compound & symmetry & case & method & computed direct band gap [eV] & measured \\
\hline
CaAl2Te4 & P4/nbm, No. 125 & +0.5% biaxial strain parallel to (001) & r²SCAN+D4 & 1.798 & - \\
ordered Cd0.5Hg0.5S & Pmc21, No. 26 & - & r²SCAN+rVV10 & 0.676 & - \\
wurtzite zinc telluride & P63mc, No. 186 & +2% biaxial strain parallel to (11-20) & PBEsol+D3(BJ) & 1.191 & ZnTe (P63mc): band gap 2.3 eV (nanostructure, micro-photoluminescence of single nanowires at room temperature) \\
LuInSe2 & R3m, No. 160 & - & WC & 1.387 & - \\
CsRbK2Se2 & P4mm, No. 99 & - & r²SCAN+D3(BJ) & 2.495 & - \\
SrZrF6 & Fm-3m & - & r²SCAN0 & 10.63 & - \\
SO3 (sulfur(VI) oxide) & P21/c, No. 14 & +3% biaxial strain parallel to (010) & evGW@r²SCAN & 10.51 & - \\
AuNO3 & R-3c & - & optB88-vdW & 0.532 & - \\